Computed values

With r2SCAN meta-GGA, we obtain for La1 Ni1 Si1 (space group I4<sub>1</sub>md, #109) an atomic volume of 20.4 Å3/atom. Calculations on Cs2 H3 Li1 O3 (space group P-62m, #189) with r2SCAN meta-GGA yield an atomic volume of 17.3 Å3/atom. Calculations on Ca1 Cl2 F8 (space group P4/mcc, #124) with PBE0 yield an atomic volume of 16.5 Å3/atom. With r2SCAN+rVV10, we obtain for Al1 Na1 Si1 Te4 (space group I222, #23) an atomic volume of 32.6 Å3/atom. With r2SCAN meta-GGA, we obtain for B2 C1 Sc1 Ti1 (space group R3m, #160) an atomic volume of 10.1 Å3/atom. With r2SCAN meta-GGA, we obtain for Fe1 Os1 (space group Pm-3m, #221) an atomic volume of 12.9 Å3/atom. With r2SCAN+rVV10, we obtain for Ba2 N1 (space group R-3m, #166) an atomic volume of 34.7 Å3/atom. In experiments on it, the volume is 35.03 Å³/atom (293 K, diffraction). With r2SCAN meta-GGA, we obtain for Cl3 Y1 (space group P6<sub>3</sub>/m, #176) an atomic volume of 24.3 Å3/atom. Experimentally, Cl3 Y1 (C2/m) has a volume of 31.05 Å³/atom (diffraction). With r2SCAN meta-GGA, we obtain for Nb1 S4 Sc1 (space group P2, #3) an atomic volume of 22.4 Å3/atom. With DFT-LDA, we obtain for Cs2 I4 Se1 (space group I4/mmm, #139) an atomic volume of 44.3 Å3/atom. Calculations on NiAs-type BaO (space group P6<sub>3</sub>/mmc, #194) with r2SCAN+rVV10 yield an atomic volume of 20.8 Å3/atom. Calculations on Cs1 Se1 Te1 (space group Cm, #8) with r2SCAN+rVV10 yield an atomic volume of 40.9 Å3/atom. Calculations on Mo1 Nb2 Sn1 (space group P4<sub>2</sub>/mmc, #131) with r2SCAN meta-GGA yield an atomic volume of 17.8 Å3/atom. With r2SCAN meta-GGA, we obtain for β-Ga2Se3 (space group Cc) an atomic volume of 25.2 Å3/atom. As measured, it has a volume of 24.56 Å³/atom (diffraction). Calculations on PtBeSi3 (space group P3m1) with r2SCAN meta-GGA yield an atomic volume of 17.1 Å3/atom. With r2SCAN meta-GGA, we obtain for Li3 Sn1 (space group Fm-3m, #225) an atomic volume of 17.7 Å3/atom. Calculations on Hg1 N2 Se2 Zr2 (space group P-3m1, #164) with r2SCAN meta-GGA yield an atomic volume of 19.2 Å3/atom. With DFT (PBEsol), we obtain for B1 La1 Tc1 (space group P4/nmm, #129) an atomic volume of 16.9 Å3/atom. With r2SCAN meta-GGA, we obtain for Ac2 Hg2 In4 Pt1 Tl2 (space group P4/mmm, #123) an atomic volume of 27.2 Å3/atom. Calculations on Lu2 O2 S1 (space group P-3m1, #164) with HSE06 hybrid DFT yield an atomic volume of 15.5 Å3/atom. Calculations on P3 Tc1 (space group Pnma, #62) with r2SCAN meta-GGA yield an atomic volume of 15.4 Å3/atom. Calculations on As3 Cs1 O6 Sn1 (space group R3, #146) with r2SCAN meta-GGA yield an atomic volume of 24.3 Å3/atom. Calculations on LiLaCu2P2 (space group P-3m1) with r2SCAN meta-GGA yield an atomic volume of 16.2 Å3/atom. With r2SCAN meta-GGA, we obtain for C1 Th1 Zn1 (space group Cmcm, #63) an atomic volume of 17.7 Å3/atom. Calculations on SnSbTe2Cl (space group R3m) with r2SCAN+rVV10 yield an atomic volume of 31.8 Å3/atom. Calculations on CaAl2Sb2 (space group R-3m) with r2SCAN+rVV10 yield an atomic volume of 28.2 Å3/atom. With r2SCAN meta-GGA, we obtain for Cu1 Ge1 Sm1 (space group P6<sub>3</sub>/mmc, #194) an atomic volume of 20.1 Å3/atom. With r2SCAN+U, we obtain for LaFe3O6 (space group C2/m) an atomic volume of 13.3 Å3/atom. With r2SCAN+rVV10, we obtain for I1 N1 Sr2 (space group R-3m, #166) an atomic volume of 26.6 Å3/atom. Experiment gives I1 N1 Sr2 (R-3m) a volume of 26.83 Å³/atom (diffraction). With r2SCAN+rVV10, we obtain for Sb1 Sc1 Sr1 Te1 (space group P4/mmm, #123) an atomic volume of 30.8 Å3/atom. Calculations on Se1 Th1 (space group Pm-3m, #221) with r2SCAN meta-GGA yield an atomic volume of 24.6 Å3/atom. Experimentally, Se1 Th1 (Fm-3m) has a volume of 25.35 Å³/atom (diffraction). Calculations on BaCN2 (space group R3m) with r2SCAN meta-GGA yield an atomic volume of 20.3 Å3/atom.